Simulation summary

With r²SCAN+rVV10, we obtain for a substitutional antimony impurity at the tin site in TaSnS$_{3}$Se in Pm (1/4 substitution) (remark: doubtful: it includes the strain energy of another functional's geometry) a substitution energy of 0.40 eV.
Calculations on the Fe-Co-Ni compound Fe$_{3}$Co$_{2}$Ni in P4/mmm with LDA yield a density of states within about 0.4 eV of the Fermi level of 1.181 states/eV per atom, a spin polarisation near the Fermi level of -63.37 % and a largest spin moment on one atom of 2.620 μB.
Calculations on ordered W$_{0.5}$Mo$_{0.5}$S$_{2}$ in Cm with LDA yield a volume of 16.9 Å³ per atom.
Calculations on Ti2TaPd3Si3 in Amm2 with GGA-PBEsol yield a density of states within about 0.4 eV of the Fermi level of 0.564 states/eV per atom.
Calculations on the hcp lanthanum(0001) surface (15.2 Å thick layer) with r²SCAN+D3(BJ) (remark: doubtful: the average over energy may be far from the value at the Fermi level itself, and can even change the other way) yield a density of states within about 0.2 eV of the Fermi level of 2.328 states/eV per atom.
With optB88-vdW, we obtain for the (0001) surface of alpha-quartz GeO2 in P3221 (7.6 Å film) an ionization energy of 8.47 eV.
With GGA-PBE, we obtain for ordered Mg$_{0.5}$Zn$_{0.5}$S$_{0.5}$Se$_{0.5}$ in P3m1 a volume of 23.4 Å³ per atom.
Calculations on a two-dimensional crystal of MnP$_{2}$SnSe$_{4}$S$_{2}$ with HSE yield a magnetic moment of 0.50 μB per atom.
With GGA-PBEsol, we obtain for the (11$\bar{2}$0) surface of ZrRuN$_{2}$ (zirconium ruthenium nitride) in R$\bar{3}$m (10.0 Å thick layer) a work function of 4.18 eV.
Calculations on a substitutional germanium impurity at the phosphorus site in InGa$_{2}$PAs$_{2}$ in Cm (1/5 substitution) with PET-MAD-S 1.6 (machine-learned potential) yield a substitution energy of 1.46 eV.
With GGA-PBE, we obtain for Al$_{6}$SbP$_{2}$As$_{3}$ in P31m (remark: doubtful: it includes the strain energy of another functional's geometry) a formation energy of -0.48 eV per atom.
Calculations on the Au$_{4}$NI(1 0 0) surface in I$\bar{4}$m2 (3.6 Å thick layer) with r²SCAN yield an electron affinity of 4.33 eV.
With HSE06@PBE, we obtain for the (100) surface of LaAlO3 in I4/mcm (8.1 Å film) a calculated band gap of 5.53 eV. Measurements on bulk LaAlO3 (rhombohedral perovskite, R-3c) find a band gap of 5.5 eV (single crystal, 300 K, VUV optical absorption).
With GGA-PBEsol, we obtain for ordered In$_{0.6}$Ga$_{0.4}$P$_{0.4}$As$_{0.6}$ in R3m a shear modulus (Hill average) of 31.96 GPa, a Young's modulus (Hill average) of 82.11 GPa, an elastic constant C11 of 108.6 GPa, an elastic constant C12 of 43.15 GPa and an elastic constant C13 of 35.58 GPa.
With GGA-PBEsol, we obtain for Ba$_{2}$Bi$_{2}$O$_{2}$Se$_{3}$ in C2/m a calculated widest gap near the Fermi level of 1.267 eV and a calculated gap between filled and empty levels of 1.267 eV.
Calculations on a neutral S interstitial in 1T-TiS2 in P-3m1 (under +1% of biaxial strain in the (0001) plane, 27-atom cell, Ti-rich) with r²SCAN+rVV10 (remark: doubtful: it includes the strain energy of another functional's geometry) yield a formation energy of 4.31 eV.
With GGA-PBE, we obtain for In$_{2}$AlGa$_{3}$N$_{6}$ (indium aluminum gallium nitride) in Cm a volume of 12.9 Å³ per atom.
Calculations on Ti$_{3}$Co$_{2}$NiSi$_{3}$ (titanium cobalt nickel silicide) in Amm2 with vdW-DF-cx (remark: doubtful: it includes the strain energy of another functional's geometry) yield a formation energy of -0.84 eV per atom.
With vdW-DF-C09, we obtain for the (0 0 1) surface of Si (silicon) in C2/m (slab thickness 11.0 Å, H-passivated) a calculated band gap of 1.02 eV. In the lab, bulk Si (cubic, Fd-3m) shows a band gap of 1.11 eV.
With GGA-PBEsol, we obtain for a substitutional copper impurity at the zinc site in ordered Cd$_{0.5}$Zn$_{0.5}$O in P3m1 (1/9 substitution) a lattice constant a of 3.375 Å, a lattice constant c of 5.591 Å, a mean distance from the doped site to its 4 nearest neighbours of 1.998 Å and a change in volume per atom of -0.096 %.
With GGA-PBE, we obtain for the Sn$_{2}$SiC(11$\bar{2}$0) surface in R3m (5.8 Å thick layer) (remark: doubtful: it includes the strain energy of another functional's geometry) a surface energy of 0.64 J/m².
Calculations on a substitutional tin impurity at the bismuth site (site 1 of 3) in a sheet of Bi$_{3}$SbSe$_{3}$Te$_{3}$ (1/6 substitution) with PBE+D3 (remark: doubtful) yield a work function of 5.31 eV.
Calculations on the (001) surface of rutile VO2 in P42/mnm (4.3 Å film) with CHGNet 0.3.0 (machine-learned potential) yield a surface energy of 1.22 J/m².
With PET-OMat-S (machine-learned potential), we obtain for a two-dimensional crystal of BiSbSeTe$_{2}$ in R3m (1L) (remark: doubtful: it includes the strain energy of another functional's geometry) a formation energy of -0.19 eV per atom.